| compound | space group | system | functional | remark | result | lab value |
|---|---|---|---|---|---|---|
| WCoF6 | R-3 | in the unit cell of MnWF6 | r2SCAN | doubtful: it relaxed to a cell whose proportions differ from the given one's by over 8% | net magnetic moment μ 0.1 μ_B/atom | - |
| CdZnSrF6 | P312 | under biaxial strain of -1% in the (0001) plane | LDA | - | mean atomic volume 14 Å3/atom | - |
| Cu2ScO4 | I4_1/a | - | MACE-MPA-0 (machine-learned potential) | - | K_0 168 GPa | - |
| CaSrBaF6 | Imm2 | - | r2SCAN | - | theoretical E_g 7.4 eV | - |
| BaCdOSe | P63mc | - | LDA | - | lowest optical-branch frequency at the BZ center (negative for an imaginary mode) 44.52 cm-1; ε_∞ (isotropic average) 5.773; mean long-wavelength refractive index 2.403; optical anisotropy Δn (n_e − n_o) -0.287 | - |
| ZrSe2 | R-3m | +1.5% biaxial strain parallel to (0001), zero out-of-plane strain | BEEF-vdW | - | theoretical minimum vertical band gap 1.160 eV | unstrained ZrSe2 (P-3m1): smallest direct gap = 1.61 eV |
| ordered Cd0.8Zn0.2S0.8Se0.2 | R3m | - | r²SCAN+rVV10 | - | mean atomic volume 24 Å3/atom | - |
| In2Pt3Zr2 | R-3m | - | BEEF-vdW | - | D(E) averaged from about 0.2 eV below to about 0.2 eV above E_F 0.585 states/eV per atom | - |